PBEsol gives Ga2CO (space group P-6m2) a density of 5.992 g/cm3, an average nearest-neighbor distance ⟨dNN⟩ of 2.015 Å, an a-axis lattice constant of 3.489 Å, a lattice constant c of 4.401 Å and an average Ga-site bond length (5 nearest neighbors) of 2.089 Å. PBE predicts that rocksalt strontia (space group Fm-3m) has a CBM effective mass of 0.52 m₀. In the lab, SrO (Fm-3m) shows an electron mass of 0.77 m_e (polaron, Hall mobility). EAM (force field) predicts that TiTaAl6 (space group Cmmm) (-1% biaxial strain in the (001) plane) (remark: doubtful: it relaxed to a cell whose proportions differ from the given one's by over 8%) has a ΔE vs. the undeformed cell of 1.578 meV atom⁻¹ and a mean in-plane normal stress in the tension-positive convention of -1.549 GPa. LDA gives InNaO (space group P4/mmm) a second-order elastic constant C13 of 30.32 GPa, a second-order elastic constant C33 of 279.1 GPa, a second-order elastic constant C44 of 39.34 GPa, a VRH Poisson's ratio of 0.229, a longitudinal sound velocity vl (polycrystalline) of 4.776 km/s and a polycrystalline shear wave velocity of 2.832 km/s. LDA gives aluminum (Al) (space group Fm-3m) a second-order elastic constant C44 of 38.00 GPa, a VRH Poisson's ratio of 0.310, a longitudinal sound velocity vl (polycrystalline) of 6.788 km/s, a polycrystalline shear wave velocity of 3.562 km/s and an elastic-constant Debye temperature TD of 474.3 K. In the lab, Al (Fm-3m) shows a C44 of 28.5 GPa (fcc), a Poisson's ratio of 0.34, a longitudinal speed of sound of 6.42 km/s (polycrystal, 295 K), a transverse speed of sound of 3.1 km/s (273 K) and a Debye temperature of 428 K (referred to 0 K). r2SCAN predicts that WNbCSi (space group R3m) has a density of 9.641 g/cm3, an average nearest-neighbor distance ⟨dNN⟩ of 2.270 Å, an a-axis lattice constant of 3.130 Å, a lattice constant c of 19.30 Å and an average Nb-site bond length (3 nearest neighbors) of 2.179 Å. SevenNet-0 (machine-learned potential) gives Ru3Ni2 (space group P4/mmm) a second-order elastic constant C44 of 48.74 GPa, a VRH Poisson's ratio of 0.421, a longitudinal sound velocity vl (polycrystalline) of 5.294 km/s, a polycrystalline shear wave velocity of 1.952 km/s and an elastic-constant Debye temperature TD of 282.3 K. r2SCAN predicts that Mo3Nb3CN5 (space group P4mm) has a density of states N(E) averaged over approximately EF ± 0.4 eV of 0.410 states/eV per atom. SevenNet-0 (machine-learned potential) gives LaLuSi2O7 (space group C2) a lowest q = 0 optical phonon frequency ν_opt (minus sign if imaginary) of 59.47 cm^-1. PBE+SOC predicts that a two-dimensional (2D) nanosheet of indium monosulfide (InS) (uniaxial strain εyy = -1.5%, y in-plane and ⊥ shortest lattice vector) has a CBM depth below vacuum of 4.05 eV. rVV10 predicts that 2H-tungsten disulphide (biaxially strained by +3% in the (0001) plane) (remark: without LO-TO splitting) has a highest-frequency Γ mode without LO–TO splitting of 402 cm^-1. In experiments on WS2 (P63/mmc), the highest zone-centre phonon is 438 cm⁻¹ (at 300 K, by infrared reflectance, on a pressed pellet). PBE gives titania (TiO2) (space group Fd-3m) (-1.6% uniaxial deformation along [001]) (remark: without LO-TO splitting) a highest-frequency Γ mode without LO–TO splitting of 973 cm^-1. In experiments on unstrained TiO2 (rutile, P42/mnm), the highest zone-centre phonon is 826 cm⁻¹ (B2g, highest Raman-active mode).